{"formula": "CaPbCdO2Cl2", "sg": "Cm", "xc": "r2SCAN+rVV10", "computed band gap E_g [eV]": 3.33}
{"formula": "AlBN2", "sg": "P3m1, trigonal", "case": "biaxially strained by +0.5% in the (0001) plane", "xc": "HSEsol", "computed band gap E_g [eV]": 5.52}
{"formula": "ordered Mg0.25Cd0.75Te", "sg": "C2/m, monoclinic", "xc": "r2SCAN", "remark": "doubtful: the cells may differ in a second way, such as a distortion that only some of them made, so their differences needn't come from the stated change", "computed band gap E_g [eV]": 0.00}
{"formula": "Zr3S2SeTe3", "sg": "Cm", "case": "at 6 GPa", "xc": "LDA", "computed band gap E_g [eV]": 0.00}
{"formula": "MgTi2Ta", "sg": "Cmmm, orthorhombic", "case": "same cell size and shape as MgSc2Ta", "xc": "HSE12s", "remark": "doubtful: it relaxed to a cell whose proportions differ from the given one's by over 8%", "computed band gap E_g [eV]": 0.00}
{"formula": "Mg2Zn3CdSe4Te2", "sg": "P1, triclinic", "xc": "HSE06", "computed band gap E_g [eV]": 2.38}
{"formula": "KVCl3", "sg": "P63/mmc, hexagonal", "xc": "HSE06", "remark": "not the ground state", "computed band gap E_g [eV]": 3.08}
{"formula": "Ti3Ta3C4N2", "sg": "P4mm, tetragonal", "xc": "HISS", "computed band gap E_g [eV]": 0.00}
{"formula": "K2CaGeO4", "sg": "I-4", "xc": "HSE06", "computed band gap E_g [eV]": 5.12}
{"formula": "Ta3Nb2Rh", "sg": "P4/mmm, tetragonal", "xc": "PBEsol", "computed band gap E_g [eV]": 0.00}
{"formula": "MgPb3S2Se2", "sg": "R-3m, rhombohedral", "xc": "HSE06", "computed band gap E_g [eV]": 0.64}
{"formula": "PbSnS2", "sg": "R-3m, rhombohedral", "case": "+1.5% equibiaxial strain in (0001), other strain components zero", "xc": "mBJ", "computed band gap E_g [eV]": 0.55, "measured": "unstrained PbSnS2 (Pnma): optical gap 1.05 eV"}
{"formula": "Bi2Si2O7", "sg": "C2/m, monoclinic", "case": "under 12 GPa pressure", "xc": "Hartree-Fock", "computed band gap E_g [eV]": 11.05}
{"formula": "ScNbO4", "sg": "Pnc2", "xc": "GW (G0W0@HSE06)", "computed band gap E_g [eV]": 5.62, "measured": "ScNbO4 (P2/c): optical gap 4.8 eV (from a fit with excitons, not a Tauc plot, at room temperature, by diffuse reflectance, on a powder)"}
{"formula": "Ga4NP2Sb", "sg": "Pmm2, orthorhombic", "xc": "PBEsol", "computed band gap E_g [eV]": 0.00}
{"formula": "Re5Ga", "sg": "Cmmm, orthorhombic", "case": "biaxially strained by -1.5% in the (100) plane", "xc": "MS-PBEl", "computed band gap E_g [eV]": 0.00}